First-principles data

Task: estimate the BLYP result for YNiAl5 in P4/mmm.
Answer: enthalpy of formation -0.52 eV atom⁻¹

Q: What does CHGNet 0.3.0+D3(BJ) (machine-learned potential) give for Y2Ge2O7 in C2/m, #12 (+2% biaxial strain in the (001) plane)?
A: The volume is 14.5 A^3/atom.
Measurements on unstrained Y2Ge2O7 (P41212) find a volume of 13.02 Å³/atom (diffraction).

Q: What does hybrid DFT (HSE06) give for V3HfCN3 in Amm2, #38?
A: The theoretical band gap is 0.00 eV.

Task: estimate the DFT-PBEsol result for InCsI2 in R-3m, #166.
Answer: lowest zone-center optical phonon frequency (negative if imaginary) 40.20 1/cm, direction-averaged optical dielectric constant 4.313, n_avg (long-wavelength limit, mean over directions) 2.077 and double refraction (n_e − n_o) -0.134

Task: estimate the DFT-PBEsol result for Nb2BP in P63/mmc, #194.
Answer: bulk modulus K 220 GPa

Task: estimate the r2SCAN+D3(BJ) result for CaSr3Ba2O6 in C2/m, #12.
Answer: enthalpy of formation -2.96 eV atom⁻¹

Q: What does PET-OMAD-S (machine-learned potential) give for Pt2Cs4S2TeSe in Cm, #8?
A: The lowest zone-center optical phonon frequency (negative if imaginary) is 37.50 1/cm.

Task: estimate the DFT-PBEsol result for CuLa2Ca in P4mm, #99.
Answer: enthalpy of formation 0.00 eV atom⁻¹

Q: What does DFT (r2SCAN) give for TlTa3 in P4/mmm, #123 (at 4.5 GPa)?
A: The volume strain ε_V is -2.505 %.

Task: estimate the DFT-PBEsol result for Ti4Bi2SbAs5 in Pm.
Answer: volume 18.8 A^3/atom

Q: What does PET-OMat-S (machine-learned potential) give for ScRhH6 in R-3m?
A: The enthalpy of formation is -0.25 eV atom⁻¹.

Q: What does hybrid DFT (HSE06) give for SnAg2SeTe2 in Cmc21, #36?
A: The theoretical E_g (direct) is 0.534 eV.

Task: estimate the AM05 result for CdZnAg2Au4 in I4/mmm, #139 (remark: doubtful: it includes the strain energy of another functional's geometry).
Answer: enthalpy of formation -0.11 eV atom⁻¹

Task: estimate the LDA (VWN) result for Au2AgZn in P4/mmm (at 6 GPa).
Answer: average DOS within approximately ±0.2 eV of the Fermi level 0.266 states/eV per atom and Fermi velocity averaged over the Fermi surface 10.68 10⁵ m/s

Task: estimate the hybrid DFT (HSE06) result for Al3GaAsSb3 in R3m, #160.
Answer: theoretical E_g (direct) 0.863 eV

Task: estimate the DFT (r2SCAN) result for RhPt2Cu in Pmmm.
Answer: bulk modulus K 245 GPa

Task: estimate the optPBE-vdW result for Nb3As in Pm-3n, #223.
Answer: enthalpy of formation -0.33 eV atom⁻¹

Task: estimate the LAK result for NbSi4C5 in I-4.
Answer: theoretical band gap 0.00 eV

Q: What does DFT (r2SCAN) give for KTe in Pbam, #55 (-2.4% biaxial strain in the (001) plane, other dimensions held) (remark: doubtful)?
A: The static ε_r is 12.9.

Q: What does DFT-PBEsol give for Ga2HgS2Se2 in C2, #5 (at 3 GPa) (remark: doubtful)?
A: The direction-averaged optical dielectric constant is 8.260 and the n_avg (long-wavelength limit, mean over directions) is 2.874.

Task: estimate the hybrid DFT (HSE06) result for MoGeO2 in C2/m.
Answer: Debye temperature (elastic) 517.7 K

Task: estimate the DFT-PBEsol result for CaMg2Ag2 in I4/mmm (-1% biaxial strain in the (100) plane).
Answer: lowest zone-center optical phonon frequency (negative if imaginary) 82.21 1/cm

Task: estimate the DFT (LDA) result for In2SiO5 in Cmcm, #63.
Answer: theoretical band gap 1.77 eV

Q: What does hybrid DFT (HSE06) give for ZnCa4 in I4/mmm, #139?
A: The bulk modulus K is 20 GPa.

Task: estimate the PBEsol+DMFT result for Pd2ZrHf in Pmmm, #47.
Answer: theoretical band gap 0.00 eV

Task: estimate the MS1 result for Ag2Cs4PAs in Amm2, #38.
Answer: volume 37.1 A^3/atom

Task: estimate the r2SCAN-L result for AuZnRhSc in Pmmm, #47.
Answer: theoretical band gap 0.00 eV

Task: estimate the DFT (r2SCAN) result for PdSrO3 in P63mc, #186.
Answer: direction-averaged optical dielectric constant 5.268 and n_avg (long-wavelength limit, mean over directions) 2.295

Task: estimate the r2SCAN+D3(BJ)-ATM result for InB3P2Sb2 in P3m1, #156.
Answer: enthalpy of formation 0.20 eV atom⁻¹

Task: estimate the DFT-PBEsol result for CuRh2Ta in P4/mmm, #123 (remark: without LO-TO splitting).
Answer: highest Γ-point phonon frequency 236 1/cm

Task: estimate the DFT-PBEsol result for stannite SnCdCu2Se4 in I-42m, #121.
Answer: lowest zone-center optical phonon frequency (negative if imaginary) 45.44 1/cm

Task: estimate the TM result for BiAl2NaO6 in R3, #146.
Answer: enthalpy of formation -2.13 eV atom⁻¹